DFT-PBEsol run on 21R-SiC (space group R3m), +1% uniaxial strain along [0001] finished: strain energy per atom = 1.682 meV atom⁻¹, uniaxial stress (+ tensile, − compressive) = 5.255 GPa
MACE-MPA-0 (machine-learned potential) run on CdO (space group F-43m), +1% biaxial strain in the (110) plane finished: volume per atom = 17.2 Å^3/atom; vs expt.: unstrained CdO (Fm-3m): volume 12.94 Å³/atom (diffraction)
DFT-PBEsol run on MoTaGeSi₃ (space group Amm2), +0.75% biaxial strain parallel to (001) finished: longest Mo–X distance (X = first-shell neighbor) = 2.678 angstrom, out-of-plane strain ε_⊥ for the (001) orientation = -0.308 %
DFT-PBE run on TiSc₂SrO₆ (space group R32), at the lattice parameters of BaSc₂TiO₆ (remark: doubtful) finished: directionally averaged hole effective mass (harmonic mean) = 1.741 mₑ
PBEsol+D3 run on S (space group P3₂21) finished: directionally averaged hole effective mass (harmonic mean) = 0.621 mₑ
HSE06@PBE run on ZnMg₂O₃ (space group Immm) finished: calculated band gap = 4.50 eV
r²SCAN+D3(BJ) run on W2MoReS8 (space group P-6m2), at 0.5 GPa finished: mean density of states in a window of roughly ±0.4 eV centred on E_F = 0.285 states/eV per atom
DFT-PBEsol run on Zr₃HfN₄ (space group C2/m), +2.4% strain along [010], no Poisson relaxation finished: mean density of states in a window of roughly ±0.2 eV centred on E_F = 0.318 states/eV per atom, strain energy per atom = 9.446 meV atom⁻¹, uniaxial stress (+ tensile, − compressive) = 10.75 GPa
PET-OMat-S (machine-learned potential) run on Ga₃In₄As₃Sb₄ (space group Cm) finished: volume per atom = 30.7 Å^3/atom
DFT-PBEsol run on Sn₂HfSiO₈ (space group Pmmm), +2% biaxial strain parallel to (001) finished: effective mass of electrons = 0.26 mₑ
DFT-PBE run on TiHfSr₂O₆ (space group C2/m) finished: ⟨d⟩ from the Ti site to its 6 NNs = 1.983 angstrom
PBE+U run on VKSiO₄ (space group P6₃) finished: volume per atom = 16.6 Å^3/atom
SevenNet-0 (machine-learned potential) run on In₃TlN₄ (space group P3m1) finished: softest optical mode frequency at q = 0 (negative if unstable) = 45.65 cm⁻¹
DFT (LDA) run on WSe₃ (space group Pm3̄m) finished: bulk modulus B = 88 GPa
r²SCAN+D3(BJ) run on ReO3-type AlF₃, +2% biaxial strain in (001), no Poisson relaxation finished: strain energy per atom = 9.245 meV atom⁻¹, average in-plane normal stress (+ tensile, − compressive) = 6.324 GPa
DFT (LDA) run on NbAlP₂I₂ (space group P2/m) finished: mean density of states in a window of roughly ±0.2 eV centred on E_F = 0.485 states/eV per atom
DFT-PBEsol run on Ti₄CN₃ (space group Pm3̄m), at 7.5 gigapascals (remark: without LO-TO splitting) finished: maximum zone-center phonon frequency (no LO-TO splitting) = 647 cm⁻¹
DFT (LDA) run on PbAl₂GaMn₂ (space group P4mm), at the lattice parameters of Mn₂GaAl₂Ge finished: net magnetization = 0.62 μB/atom
PBE0 run on TaScO₄ (space group P4̄m2), at the lattice parameters of YTaO₄ finished: calculated minimum direct band gap = 4.966 eV
DFT-PBEsol run on WC-type NbN finished: mean density of states in a window of roughly ±0.2 eV centred on E_F = 0.118 states/eV per atom, polycrystalline shear modulus in the Voigt-Reuss-Hill approximation = 228.3 GPa, modulus of elasticity (Hill average) = 559.2 GPa, second-order elastic constant C11 = 604.1 GPa, second-order elastic constant C12 = 222.6 GPa, second-order elastic constant C13 = 148.4 GPa; vs expt.: NbN (phase not stated): shear modulus 156 GPa (isotropic average); NbN (ε, hexagonal, P63/mmc): Young's modulus 480 GPa
DFT-r2SCAN run on AlGa₅P₃As₃ (space group Cm) finished: effective mass of electrons = 0.14 mₑ
DFT-PBEsol run on ScNbSi4 (space group I4/mmm) finished: unit-cell parameter a = 5.087 angstrom, cell parameter along the c axis = 7.930 angstrom, crystallographic density D_x = 4.050 g/cm³, mean nearest-neighbor separation = 2.588 angstrom
DFT-PBEsol run on Al₂In₃P₂As₃ (space group R3m) finished: enthalpy of formation = -0.29 eV atom⁻¹
DFT-PBE run on SrTiO3 (space group Pm-3m), on the lattice of SrZrO3 finished: mean nearest-neighbor separation = 2.260 angstrom, ⟨d⟩ from the Ti site to its 6 NNs = 2.087 angstrom
DFT-PBE run on Hf3ZrC3P (space group Pmmm) finished: mean density of states in a window of roughly ±0.2 eV centred on E_F = 0.222 states/eV per atom
DFT-PBE run on GaIn₂ScN₄ (space group P3m1), +2.4% biaxial strain in (0001), no Poisson relaxation finished: mean nearest-neighbor separation = 2.104 angstrom, shortest N–neighbor distance in the first coordination shell = 1.973 angstrom, longest N–X distance (X = first-shell neighbor) = 2.234 angstrom
DFT-PBE run on Pt₄S₃Se₃Te₂ (space group Pm), [010] axis strained uniaxially by +1.6% finished: calculated band gap = 0.00 eV
DFT-PBEsol run on HfY₂GeO₇ (space group Cm) finished: ⟨d⟩ from the Ge site to its 4 NNs = 1.772 angstrom
DFT (LDA) run on NbW (space group Pm3̄m) finished: mean density of states in a window of roughly ±0.2 eV centred on E_F = 0.592 states/eV per atom, Fermi-surface average of v_F = 8.146 10⁵ m/s
SevenNet-0 (machine-learned potential) run on Sc₄O₃Te₃ (space group P2/m) (remark: doubtful: it relaxed to a cell whose proportions differ from the given one's by over 8%) finished: softest optical mode frequency at q = 0 (negative if unstable) = -103.4 cm⁻¹
DFT-PBEsol run on HfZrSi2O8 (space group I-4m2) finished: enthalpy of formation = -3.29 eV atom⁻¹
r²SCAN+rVV10 run on MnHf (space group P6̄m2) finished: mean density of states in a window of roughly ±0.4 eV centred on E_F = 0.780 states/eV per atom, largest local magnetic moment (spin contribution) = 3.515 μB